First-principles data

beta-GeS2 in P21/c was studied in BEEF-vdW, where its lattice parameter a equals 6.899 Å, its unit-cell parameter b equals 16.546 Å, its unit-cell parameter c equals 12.258 Å and its angle β between lattice vectors a and c equals 91.22 °. In experiments on it, a = 6.695, b = 16.037, c = 11.423 Å (monoclinic layered, single crystal, 300 K, single-crystal X-ray diffraction, on the paper's own axes). Within HSE06+D3, 2D layered perovskite Cs<sub>3</sub>I<sub>9</sub>Sb<sub>2</sub> is found to have a lattice parameter a of 8.284 Å and a unit-cell parameter c of 10.233 Å. Experiment gives it a = 8.42, c = 10.386 Å.